DFT results

gamma titanium aluminide
functional: SevenNet-l3i5 (machine-learned potential)
volume per atom: 16.2 Å³/atom

C₈Nb₄Ta₃V (space group Cm)
functional: MACE-MPA-0 (machine-learned potential)
volume per atom: 11.5 Å³/atom

GaO₃V (space group R3̄)
functional: SevenNet-0 (machine-learned potential)
volume per atom: 10.4 Å³/atom

potassium hexabromoselenate (space group I4/mmm)
functional: PBE
volume per atom: 33.9 Å³/atom
measured: K2SeBr6 (Fm-3m): volume = 30.91 Å³/atom (diffraction)